Computed values

## MoTaS2Te2 (P-6m2)
optB86b-vdW results
mean density of states in a window of roughly ±0.2 eV centred on EF: 0.590 states/eV per atom

## Ca2AuN (Fm-3m), at 7.5 GPa
GGA-PBEsol results
remark: doubtful: the gap is so narrow that the bands may be inverted
me*: 0.12 m_e

## Sn4SSe6Te (Pm), on the lattice of Mo4SSe6Te
DFT-LDA results
mean density of states in a window of roughly ±0.4 eV centred on EF: 0.456 states/eV per atom

## ordered In0.5Ga0.5Sb (P3m1), +2% [11-20] uniaxial strain
GGA-PBEsol results
lowest optical phonon frequency at Γ (imaginary shown as negative): 28.33 cm-1

## AlGa2Sb3 (Imm2), -3% [100] uniaxial strain
PET-OMat-S (machine-learned potential) results
E_strain: 6.948 meV atom⁻¹
σ (uniaxial, tension positive): -2.470 GPa

## 2H-GaP, +0.5% [1-100] uniaxial strain
HSE06@PBE results
computed bandgap: 2.1 eV
expt.: GaP (P63mc): band gap 2.19 eV (nanostructure, film, 10 K, photoluminescence excitation)

## ordered PtS0.5Se1.5 (Pm), Pm ordered phase, 33% dissimilar pairs
SevenNet-l3i5 (machine-learned potential) results
remark: doubtful: it includes the strain energy of another functional's geometry
energy relative to the ordered P2/m structure: 0.956 meV atom⁻¹

## HgCdSSe (R3m), -3% (0001) biaxial strain, out-of-plane dimension fixed
PET-MAD-S 1.6 (machine-learned potential) results
E_strain: 19.49 meV atom⁻¹
average in-plane stress (σxx + σyy)/2 (tensile > 0): -3.987 GPa

## PtFe2Mn (Pmm2), +3% [010] uniaxial strain
DFT-LDA results
computed bandgap: 0.0 eV

## B2 ZnY
r²SCAN results
cell volume per atom: 23 Å^3/atom
expt.: volume 22.56 Å³/atom (diffraction)

## ordered GaP0.8As0.2 (R3m), +1.6% [1-100] uniaxial strain
PBE0 results
computed bandgap: 2.6 eV
expt.: unstrained GaP0.8As0.2 (alloy, F-43m): band gap 2.06 eV (polycrystal, indirect, photovoltaic and luminescence)

## Ga4N2PAs (Pm)
GGA-PBEsol results
shortest P–neighbor distance in the first coordination shell: 2.251 Å
longest P–X distance (X = first-shell neighbor): 2.382 Å